Q: What does PBEsol give for CoTe<sub>2</sub>Zn in #115 (on the lattice of MnZnTe2)?
A: The magnetic moment is 0.0 μB/atom.

Task: estimate the PBE result for olivine-type lithium manganese arsenate (+1% uniaxial strain along [001]) (remark: not the ground state).
Answer: hole mass (harmonic mean over directions) 2.262 m_e, largest spin moment on one atom 4.139 μB, energy relative to the unstrained cell 0.470 meV/atom and uniaxial stress, positive in tension 1.293 GPa

Task: estimate the PBE+rVV10L+U result for Co<sub>3</sub>S<sub>2</sub>Sn<sub>2</sub> in #166 (+1% biaxial strain in the (0001) plane, other dimensions held).
Answer: largest spin moment on one atom 1.183 μB
Experimentally, unstrained Co3S2Sn2 (rhombohedral shandite, R-3m) has an ordered moment of 0.3 μB (for Co, earlier transport measurements as cited).

Task: estimate the LDA result for In2GaAlSe6 in P-6m2 (remark: doubtful: it includes the strain energy of another functional's geometry).
Answer: formation energy -0.5 eV/atom

Task: estimate the HSE06@PBE result for BaO<sub>6</sub>PbSn<sub>2</sub> in #123 (-0.8% biaxial strain in the (001) plane).
Answer: computed band gap 2.5 eV

Q: What does PBEsol give for BaCaF<sub>4</sub> in #166?
A: The volume is 16 Å³/atom.

Task: estimate the LDA result for In<sub>3</sub>N<sub>4</sub>Sc in #156 (remark: doubtful).
Answer: mean electronic relative permittivity 9.001 and long-wavelength refractive index (mean over directions) 3.000

Q: What does PBEsol give for A15 triniobium aluminide?
A: The volume is 17 Å³/atom.